First-principles data

GGA-PBEsol run on ordered ZnSe0.5Te0.5 (R3m), antimony replacing zinc (next to 1 Se and 3 Te), sublattice concentration 1/14 finished: substitution energy = 2.94 eV
PET-OMat-S (machine-learned potential) run on CdPbTe2 (R-3m) finished: energy of formation = -0.35 eV/atom
GGA-PBEsol run on Sn2S3Se (R-3m) finished: energy of formation = -0.42 eV/atom
GGA-PBEsol run on ZrTe2, nanosheet finished: work function = 4.90 eV
GGA-PBE run on (110)-oriented ZnTe surface (F-43m), 4.3 Å thin film finished: ionization energy = 5.30 eV; vs expt.: ionisation energy 5.76 eV ((110) face)
HSE03 run on PbSnSi2Ge4 (I-4) finished: computed band gap = 0.34 eV
r²SCAN run on (11-20)-oriented VTi2CN2 surface (P3m1), 8.9 Å thin film (remark: doubtful: it includes the strain energy of another functional's geometry) finished: surface energy = 2.92 J/m2
HSE06@PBE run on (010)-oriented Ga2InP3 surface (Imm2), 17.7 Å thin film finished: computed band gap = 1.49 eV